Within HSE06 hybrid DFT, SrCu2Ga (C2/m) is found to have an average DOS within approximately ±0.2 eV of the Fermi level of 0.392 states/eV per atom and a mean carrier speed at the Fermi energy of 7.452 10⁵ m/s.

Within HSE06 hybrid DFT, NaAsS2 (R-3m) is found to have a theoretical band gap of 1.74 eV. Experimentally, NaAsS2 (P21/c) has a band gap of 2.23 eV.